First-principles data

Cs2AuH2 (No. 139) | r2SCAN+rVV10 | ρ × λ: 57.4 10⁻¹⁶ Ω m² | ρ × λ (best axis): 48.1 10⁻¹⁶ Ω m² | ρ0λ along the worst transport axis: 94.1 10⁻¹⁶ Ω m² | spin polarization of the current (negative for minority spin): -7 %
B11 TiAg (P4/nmm) | r²SCAN | elastic shear modulus: 47 GPa | E: 124 GPa
Mn5O8 (No. 166) | r2SCAN+U | bulk modulus B0: 160 GPa
La15Ge9O (No. 186) | r²SCAN | ΔEf: -1.03 eV atom⁻¹
olivine-type Cd2GeO4 (Pnma) | r²SCAN | atomic volume: 13.8 Å³/atom [expt.: volume 13.54 Å³/atom (diffraction)]
Cu8SnS6 (Pmn21), no spin | r²SCAN | atomic volume: 18.6 Å³/atom
Sc2Ti3N3 (No. 194) | r²SCAN | density ρ: 4.55 g/cm3 | energy above the convex hull of competing phases: 84 meV atom⁻¹ | atomisation energy per atom: 6.12 eV atom⁻¹ | density of states at the Fermi energy: 0.53 per eV per atom
Sr15CaCu32O32 (No. 115) | B3LYP | ΔEf: -1.62 eV atom⁻¹
Lu4O2NH5 (P-42m) | r²SCAN | atomic volume: 11.4 Å³/atom
BaCuScTe3 (No. 63) | r2SCAN+rVV10 | ΔEf: -1.36 eV atom⁻¹
VMn2C2 (No. 63) | r²SCAN | density ρ: 6.35 g/cm3 | atomisation energy per atom: 5.42 eV atom⁻¹ | density of states at the Fermi energy: 0.403 per eV per atom
Zn2Ga2O5 (No. 194) | r²SCAN | elastic shear modulus: 54 GPa | E: 147 GPa
CsCuThTe3 (No. 63) | the study of doping limits (r2SCAN, against HSE06's band edges) | E_pin(p-type) − E_VBM: -0.15 eV | E_CBM − E_pin for n-type doping: 0.29 eV
RbF (No. 194) | r²SCAN | r2SCAN-calculated ε_inf: 2.04 [expt.: RbF (Fm-3m): electronic permittivity 1.93 (square of refractive index)]
Li4Mg2GeSi3Te4Se8 (No. 1) | r2SCANh | atomic volume: 26.6 Å³/atom
NiPtGe (No. 129), (112) slab, NM calculation | r²SCAN | work function φ: 4.94 eV
Ni4Zn3Sn (No. 12) | a learned potential, on a structure that the potential relaxed and DFT didn't | volume of the MLFF-optimized structure without DFT optimization: 12.67 Å³/atom | ΔEf with both energy and relaxation from an ML potential instead of DFT: -0.263 eV atom⁻¹ | MLP-predicted formation energy with respect to competing phases for a structure relaxed by the MLP only, without DFT: 33 meV atom⁻¹
In32Te15S31Cl2 (No. 8) | r²SCAN | bandgap calculated with spin–orbit coupling (SOC): 1.18 eV
Pt6Cu5As (No. 71), (123) slab | r²SCAN | work function φ: 5.22 eV
Zr2SiAsSe2 (No. 115), (001) slab, slab: large | r²SCAN | ΔE_CO* (r2SCAN): -0.37 eV
Cu7Pd24InS14 (No. 8) | r²SCAN | bulk modulus B0: 133 GPa
Sr6HfO8 (Fm-3m) | SCAN | calculated bandgap energy: 3.99 eV
Ga3Ge (Fm-3m) | r2SCAN+rVV10 | density ρ: 6.48 g/cm3 | energy above the convex hull of competing phases: 252 meV atom⁻¹ | atomisation energy per atom: 3.04 eV atom⁻¹ | density of states at the Fermi energy: 0.42 per eV per atom
M'-LuTaO4 (No. 13) | r²SCAN | calculated bandgap energy: 4.64 eV
Mg3Rh2Cu2CdSb4 (P-4m2) | r2SCAN+rVV10 | net magnetic moment μ: 0.00 μB/atom
WRh (No. 51) | r²SCAN | ΔEf: -0.14 eV atom⁻¹
NaSn2(PO4)3 (R-3) | r2SCAN+rVV10 | net magnetic moment μ: 0.00 μB/atom
BaSi2Te5 (No. 227) | r²SCAN | density ρ: 4.61 g/cm3 | energy above the convex hull of competing phases: 27 meV atom⁻¹ | atomisation energy per atom: 3.43 eV atom⁻¹
PrCu16Zn7AlGe7S32 (No. 8) | B3LYP (remark: 4f levels left out) | calculated bandgap energy: 1.77 eV
ZnTiV2N2 (No. 194) | r²SCAN | density ρ: 6.12 g/cm3 | atomisation energy per atom: 5.34 eV atom⁻¹ | density of states at the Fermi energy: 0.307 per eV per atom
Li2Ca2MgSn2Te6 (No. 160) | r2SCAN+rVV10 | bulk modulus B0: 42 GPa
La2Bi4O8Te (No. 123) | r2SCAN+rVV10 | atomic volume: 20.3 Å³/atom